Formula & Space group & Case & Method & Remark & Result & lab value \\
\hline
3C-silver & - & - & PBE & - & mean atomic volume 17.8 Å³/atom & volume 17.05 Å³/atom (293 K, diffraction) \\
tetragonal FeCoNi & #107 & -1% (100) biaxial strain & LDA & - & density of states within about 0.2 eV of the Fermi energy 1.239 states/eV per atom; ⟨v_F⟩ 2.493 10⁵ m/s; spin polarization near the Fermi level -61.38 %; largest single-site spin moment (m_max) 2.419 μ_B & - \\
tetragonal rutile tin dioxide & - & +2% strain along the [001] axis, no transverse cell relaxation & SevenNet-l3i5+D3(BJ) (machine-learned potential) & - & min. optical phonon freq. at Γ (imag. as negative) 113.5 cm^-1 & - \\
hexagonal Mg₇Li & #187 & -1.5% (0001) biaxial strain, out-of-plane dimension fixed & PBEsol & - & density of states within about 0.2 eV of the Fermi energy 0.385 states/eV per atom; total energy per atom referenced to zero strain 3.479 meV per atom; average in-plane normal stress (+ tensile, − compressive) -1.442 GPa & - \\
tetragonal NbTiO₄ & #123 & - & WC & - & net magnetic moment μ 0.16 μ_B/atom & - \\
orthorhombic VCr₂O₃F₃ & #31 & - & PBE+U & - & largest single-site spin moment (m_max) 2.980 μ_B & - \\
rhombohedral GaBP₂ & #160 & -4.5% (0001) biaxial strain, out-of-plane dimension fixed & PBEsol & without LO-TO splitting & highest Γ-point phonon frequency 752 cm^-1 & - \\
MgCd2ZnSe4 & Amm2 & -2.4% uniaxial strain along [100] & PET-OMAD-S+D3(BJ) (machine-learned potential) & - & mean atomic volume 25.1 Å³/atom & - \\
SnSi5 & C2/m & - & LDA & - & mean atomic volume 21.8 Å³/atom & - \\
orthorhombic TaMnB₂ & #38 & - & r²SCAN & doubtful: it includes the strain energy of another functional's geometry & formation energy per atom -0.59 eV/atom & - \\
tetragonal Ge₃C & #115 & - & PBEsol & doubtful & density of states within about 0.2 eV of the Fermi energy 0.103 states/eV per atom & - \\
orthorhombic ZrTaC₂ & #25 & -2.25% (001) biaxial strain & SevenNet-l3i5 (machine-learned potential) & - & total energy per atom referenced to zero strain 20.98 meV per atom; average in-plane normal stress (+ tensile, − compressive) -12.71 GPa & - \\
orthorhombic RhFe & #65 & - & vdW-DF2 & doubtful: it includes the strain energy of another functional's geometry & formation energy per atom 0.28 eV/atom & - \\
Al2PAs & P213 & - & PET-OMAD-S (machine-learned potential) & - & formation energy per atom -0.37 eV/atom & - \\
TaNbP2 & P-6m2 & at 16 GPa & r2SCAN+rVV10 & - & mean atomic volume 14.7 Å³/atom & - \\
monoclinic ordered GeS₀.₂₅Se₀.₇₅ & #9 & - & LDA & - & hole effective mass m_h* harmonically averaged over directions 1.609 m_0 & - \\
CuPt-type In₀.₅Ga₀.₅P & - & +3% (0001) biaxial strain & MACE-MPA-0 (machine-learned potential) & - & total energy per atom referenced to zero strain 17.32 meV per atom; average in-plane normal stress (+ tensile, − compressive) 3.738 GPa & - \\
tetragonal cupric oxide & #131 & +2% uniaxial strain parallel to [110] & PBE & - & density of states within about 0.2 eV of the Fermi energy 0.563 states/eV per atom; ⟨v_F⟩ 2.916 10⁵ m/s; total energy per atom referenced to zero strain 0.417 meV per atom; uniaxial stress σ (positive in tension) 0.612 GPa & - \\
WSTe & - & atomically thin sheet & PBEsol & doubtful & VBM depth below vacuum 4.33 eV & - \\
rhombohedral Ga₇As₂Sb₅ & #160 & - & LDA & - & formation energy per atom -0.18 eV/atom & - \\
ordered Hf₀.₅Zr₀.₅O₂ & - & atomically thin sheet, +2% in-plane uniaxial strain perpendicular to the shortest lattice vector & PBE & - & VBM depth below vacuum 7.74 eV & - \\
tetragonal sodium gallium hydride & #137 & - & PBEsol & - & hole effective mass m_h* harmonically averaged over directions 0.762 m_0 & - \\
Cs2PdI6 & I4/mmm & -1% biaxial strain in the (001) plane & r²SCAN & doubtful: the gap is so narrow that the bands may be inverted & hole effective mass m_h* harmonically averaged over directions 0.942 m_0 & - \\
rhombohedral PdCo₃ & #166 & -2.25% (0001) biaxial strain, out-of-plane dimension fixed & WC & - & net magnetic moment μ 1.33 μ_B/atom & - \\
monoclinic Ti₂IrPtSi₄ & #6 & +1.5% (100) biaxial strain & SCAN & - & density of states within about 0.2 eV of the Fermi energy 0.469 states/eV per atom; total energy per atom referenced to zero strain 5.359 meV per atom; average in-plane normal stress (+ tensile, − compressive) 4.150 GPa & - \\
orthorhombic Rh₂CdGe₃ & #42 & - & WC & - & density of states within about 0.2 eV of the Fermi energy 0.458 states/eV per atom & - \\
monoclinic AlBN₂ & #12 & at a pressure of 1.5 GPa & rev-vdW-DF2 & - & mean atomic volume 10.4 Å³/atom & - \\
cubic Ca₃CSe & #221 & - & PBEsol & - & density ρ 2.998 g/cm3; average nearest-neighbor distance 2.648 angstrom; cell length a 4.891 angstrom; mean Se-site bond distance (CN = 12) 3.459 angstrom & - \\
GaAlAsSb & P3m1 & +3.6% uniaxial strain along [1-100] & LDA & - & mean atomic volume 25.7 Å³/atom & - \\
SiO2 & P6322 & +1.2% biaxial strain in the (0001) plane & HSE06@PBE & - & calculated electronic band gap 7.20 eV & unstrained SiO2 (amorphous, fused silica): band gap 9.0 eV (298 K) \\
hexagonal HfWN₂ & #187 & +2% (101̄0) biaxial strain, out-of-plane dimension fixed & LDA & - & density of states within about 0.2 eV of the Fermi energy 0.158 states/eV per atom; ⟨v_F⟩ 2.860 10⁵ m/s; total energy per atom referenced to zero strain 20.71 meV per atom; average in-plane normal stress (+ tensile, − compressive) 14.87 GPa & - \\
monoclinic Se₅Te & #5 & - & PBE+D3(BJ) & - & mean Te-site bond distance (CN = 2) 2.657 angstrom & - \\